formula; space group; case; theory; remark; result; experiment
TiNb3Co8; P-4m2; -; DFT (LDA); doubtful: it includes the strain energy of another functional's geometry; formation energy -0.22 eV per atom; -
tetragonal zirconia; -; uniaxial strain ∥ [110]: -1%; DFT-PBEsol; -; volume 11.0 Å³ per atom; unstrained ZrO2 (P42/nmc): volume = 11.16 Å³/atom (diffraction)
B20 cobalt monosilicide; No. 198; biaxially strained by +3.6% in the (001) plane, cell otherwise fixed; DFT-PBEsol; -; calculated band gap 0.00 eV; -
WTiO4; No. 65; uniaxial strain ∥ [100]: -2%; PET-OMAD-S (machine-learned potential); -; volume 10.6 Å³ per atom; -
LiLu4AlS8; No. 216; -; hybrid DFT (HSE06); -; calculated smallest direct gap 2.160 eV; -
ordered AlP0.5Sb0.375As0.125; No. 160; (0001) in-plane biaxial strain of -4.5%; DFT-PBE; doubtful: it includes the strain energy of another functional's geometry; energy relative to the unstrained cell 63.62 meV/atom; -
magnesium cobaltite; No. 59; biaxially strained by -3.6% in the (100) plane, cell otherwise fixed; DFT (r2SCAN); doubtful; hole mass (harmonic mean over directions) 3.072 m_e; -
ZrMoC2; R-3m; -3.6% uniaxial strain along [0001]; DFT-PBE; -; "density of states within about 0.2 eV of the Fermi level 0.363 states/eV per atom; mean Fermi velocity 4.689 10⁵ m/s; energy relative to the unstrained cell 20.98 meV/atom; uniaxial stress, positive in tension -15.96 GPa"; -
MgMnTe2; No. 31; -; DFT (LDA); not the ground state; net magnetic moment 1.25 μB per atom; -
ordered Hf0.25Zr0.5Ti0.25Si; No. 6; (001) in-plane biaxial strain of +1%; DFT-PBE; -; volume 17.1 Å³ per atom; -
AuSbTe2; No. 156; -; DFT-PBEsol; -; volume 34.6 Å³ per atom; -
Ni3PF12; No. 229; -; PBE+U; -; volume 13.9 Å³ per atom; -
KTiSSe; Pmm2; -; PET-OMat-S (machine-learned potential); -; formation energy -1.07 eV per atom; -
Ba3ZrTi2O9; No. 123; biaxially strained by +1% in the (001) plane, cell otherwise fixed; PET-MAD-S 1.6 (machine-learned potential); -; "energy relative to the unstrained cell 3.239 meV/atom; mean in-plane stress, positive in tension 3.752 GPa"; -
yttrium monotelluride; No. 187; biaxially strained by +2.25% in the (0001) plane, cell otherwise fixed; MACE-MPA-0 (machine-learned potential); -; "energy relative to the unstrained cell 12.04 meV/atom; mean in-plane stress, positive in tension 2.734 GPa"; -
monoclinic lithium metatitanate; -; (100) in-plane biaxial strain of +1%; DFT-PBEsol; doubtful; mean electron effective mass 1.68 electron masses; -
monoclinic triiron tetraselenide; No. 12; alternating spin-up and spin-down (010) planes; DFT (r2SCAN); -; "density of states within about 0.4 eV of the Fermi level 0.693 states/eV per atom; largest spin moment on one atom 3.059 μB"; Fe3Se4 (monoclinic, pseudo NiAs type, C2/m): ordered moment = 2.27 μB (powder, for Fe, 4.2 K, Fe(2) site, 4(i), neutron diffraction)
Sc5AlN6; C2/m; -; DFT (r2SCAN); -; calculated smallest direct gap 0.615 eV; -
nevskite (bismuth monoselenide); -; -; PBEsol+D3; -; volume 28.7 Å³ per atom; BiSe (Fm-3m): volume = 26.87 Å³/atom (diffraction)
Mo4Te7S; Cm; +3% biaxial strain in the (001) plane, other dimensions held; rev-vdW-DF2; -; "mean distance to the nearest neighbour 2.657 Å; shortest distance from S to its first shell of neighbours 2.421 Å; longest distance from S to its first shell of neighbours 2.471 Å"; -
CoPt2NiAl4; No. 107; -; DFT (LDA); doubtful: it includes the strain energy of another functional's geometry; formation energy -0.80 eV per atom; -
ordered In0.25Ga0.25Al0.5As0.75Sb0.25; No. 4; at 6 gigapascals; DFT-PBEsol; -; volume 23.5 Å³ per atom; -
TlGaPAs; No. 25; -; DFT-PBEsol; -; longest distance from Ga to its first shell of neighbours 2.467 Å; -
beta-brass (CuZn); Pm-3m; -; DFT (LDA); -; "density of states within about 0.2 eV of the Fermi level 0.244 states/eV per atom; mean Fermi velocity 13.58 10⁵ m/s"; -
Sc2H3P3O9; P63/m; -; DFT-PBE; -; "lattice constant a 8.543 Å; lattice constant c 7.801 Å; density 2.222 g/cm³; mean distance to the nearest neighbour 1.551 Å; shortest distance from O to its first shell of neighbours 1.532 Å; longest distance from O to its first shell of neighbours 1.556 Å"; a = 8.306, c = 7.697 Å (293 K, diffraction)
bismuth triiodide; No. 12; -; HSE06@PBE; -; calculated smallest direct gap 2.936 eV; BiI3 (R-3): smallest direct gap = 1.96 eV (single crystal, spectroscopic ellipsometry)
GeTi; No. 221; -; BLYP; -; volume 17.2 Å³ per atom; -
NiPd; No. 164; [11-20] axis strained by -1.5%, remaining dimensions unchanged; DFT-PBE; -; "density of states within about 0.2 eV of the Fermi level 1.655 states/eV per atom; spin polarisation near the Fermi level -56.91 %; largest spin moment on one atom 0.753 μB; energy relative to the unstrained cell 2.791 meV/atom; uniaxial stress, positive in tension -4.610 GPa"; -
CeCoSi; P4/nmm; -; DFT-PBEsol; -; formation energy -0.67 eV per atom; -
LaPd2Si3; No. 191; -; DFT-PBEsol; -; "density 7.139 g/cm³; mean distance to the nearest neighbour 2.653 Å; lattice constant a 5.341 Å; lattice constant c 4.105 Å; mean distance from the Si site to its 8 nearest neighbours 2.619 Å"; -
ordered Sc2FeIn0.5Al0.5; No. 47; -; DFT-PBE; -; formation energy -0.31 eV per atom; -
As2SeS2; -; sheet; RPBE; -; electron affinity 3.62 eV; -